## Cu3GeN (Pm-3m)
WC results
D(E) averaged from about 0.2 eV below to about 0.2 eV above EF: 0.431 states/eV per atom

## Se2SnZn (R3m), at 2 GPa
r2SCAN0 results
calculated band gap: 1.5 eV

## AlCoNbNi (F-43m), -1% uniaxial strain along [111]
optB88-vdW results
D(E) averaged from about 0.2 eV below to about 0.2 eV above EF: 0.992 states/eV per atom
Fermi velocity averaged over the Fermi surface: 2.143 10⁵ m/s
degree of spin polarisation around EF: -24.52 %
maximum local spin moment: 0.535 Bohr magnetons

## IrPtSi (P4/nmm)
DFT-PBEsol results
remark: without LO-TO splitting
maximum zone-center phonon frequency (no LO-TO splitting): 487 cm-1

## HfAsP (P4/nmm)
RPA@r2SCAN results
ΔEf: -0.9 eV per atom

## Ag2BaBr8 (I422)
SevenNet-l3i5 (machine-learned potential) results
lowest zone-center optical phonon frequency (negative if imaginary): 24.58 cm-1

## AlAsHNa (P6_3mc), +2% uniaxial strain along [11-20], other dimensions held
DD-PBE0 results
calculated smallest valence-to-conduction band gap at the same k-point: 3.316 eV

## rock salt CaO (Fm-3m), at 4 GPa
DFT-PBEsol results
cell volume per atom: 13 A^3/atom
observed: CaO (Fm-3m) at ambient pressure: volume = 13.92 Å³/atom (300 K, diffraction)

## InAl2NAs2 (Cm)
DFT-HSE06 results
cell volume per atom: 19 A^3/atom

## Mg2O3Zn (Immm), at 8 GPa
DD-RSH-CAM results
calculated band gap: 6.8 eV

## zinc blende BP (F-43m), -2% biaxial strain in the (110) plane
PET-OMat-S (machine-learned potential) results
average lattice thermal conductivity at 300 K: 503.0 W/(m K)
average κL at 300 K (isotopically pure): 569.0 W/(m K)
observed: unstrained BP (F-43m): thermal conductivity = 350 W/(m K) (300 K)

## AsTeS2 (P1)
HSE06+D3(BJ) results
calculated smallest valence-to-conduction band gap at the same k-point: 1.100 eV

## GaY2 (I4/mmm)
DFT-HSE06 results
ΔEf: -0.5 eV per atom

## Cd4SSe4Zn (R3m)
DFT-r2SCAN results
cell volume per atom: 27 A^3/atom

## AcLaNa2Se4 (P2/m)
SevenNet-0 (machine-learned potential) results
cell volume per atom: 30 A^3/atom

## CuLiTi4 (Cmmm)
r2SCAN+SOC results
D(E) averaged from about 0.4 eV below to about 0.4 eV above EF: 0.731 states/eV per atom

## chalcopyrite N2SnZn, -1% biaxial strain in the (001) plane
PET-MAD-S 1.6 (machine-learned potential) results
lowest zone-center optical phonon frequency (negative if imaginary): 143.4 cm-1

## Al4LuY3 (Im-3m)
PET-OMat-S (machine-learned potential) results
compression modulus: 65 GPa

## Ag2BePbSe4 (I-4), on the lattice of BeAg2GeSe4
DFT-PBEsol results
lowest zone-center optical phonon frequency (negative if imaginary): -25.87 cm-1

## MgSe3Te2Zn4 (R3m), -2% biaxial strain in the (0001) plane
RS-DDH+SOC results
calculated band gap: 1.3 eV

## Hf2Te6Ti (C2/m)
r2SCAN+rVV10 results
lattice parameter along the a axis: 15.10 Å
b: 3.906 Å
length of lattice vector c: 9.544 Å
calculated density: 7.270 g/cm3
mean nearest-neighbor separation: 2.826 Å
β (conventional cell): 108.2 °

## CrNi5 (F-43m)
r2SCAN+rVV10 results
remark: not the ground state
net magnetic moment μ: 1.1 Bohr magnetons per atom

## CuNiSr2 (R3m)
DFT-PBEsol results
remark: without LO-TO splitting
maximum zone-center phonon frequency (no LO-TO splitting): 211 cm-1

## BiHf2NaO6 (R3), +1% uniaxial strain along [11-20]
DFT-PBEsol results
E_strained − E_unstrained: 0.769 meV atom⁻¹
uniaxial normal stress (compression negative): 1.864 GPa